{"compound": "germanium disulfide", "space_group": "I4/mcm", "method": "r2SCAN0", "volume [Å³/atom]": 19, "experiment": "GeS2 (I-42d): volume = 22.88 Å³/atom (diffraction)"}